First-principles data

We ran r²SCAN on tetragonal CaMoO$_4$ in I4$_1$/a (P = 16 GPa) and found that its calculated lowest direct bandgap is 3.716 eV. Experiment gives CaMoO4 (tetragonal scheelite, I41/a) at ambient pressure a band gap of 3.79 eV (powder, UV-vis diffuse reflectance).
When tetragonal KrF$_2$ in I4/mmm (P = 4 GPa) is calculated with HSE06+D3(BJ), the calculated lowest direct bandgap is 5.421 eV.
When tetragonal MgSbAlTe$_4$ in I$\bar{4}$ is calculated with HSE, the calculated lowest direct bandgap is 1.134 eV and the directional harmonic mean hole mass ⟨1/m$_h$*⟩⁻¹ is 0.382 mₑ.
We ran r²SCAN on chalcopyrite CdSnP$_2$ in I$\bar{4}$2d (biaxially strained by +1% in the (100) plane) and found that its calculated lowest direct bandgap is 0.761 eV. In experiments on unstrained CdSnP2 (chalcopyrite, I-42d), the band gap is 1.17 eV (298 K, direct).
When rhombohedral Ca$_4$PdO$_6$ in R$\bar{3}$c is calculated with WC, the calculated lowest direct bandgap is 1.883 eV.
We ran DFT-LDA on Ca2Al2Te5 in P-3m1 (+0.8% biaxial strain in the (0001) plane) (remark: doubtful: the gap is so narrow that the bands may be crossed or inverted) and found that its calculated lowest direct bandgap is 0.121 eV.
We ran HSE06+D3(BJ) on monoclinic C$_6$H$_4$Br$_2$O$_2$S in Pc (biaxially strained by +1% in the (001) plane) and found that its calculated lowest direct bandgap is 4.224 eV and its directional harmonic mean hole mass ⟨1/m$_h$*⟩⁻¹ is 4.645 mₑ.
When rhombohedral Ba$_2$LaTaO$_6$ in R$\bar{3}$ (ε_[1$\bar{1}$00] = -0.75%, uniaxial) is calculated with RS-DDH, the calculated lowest direct bandgap is 5.645 eV.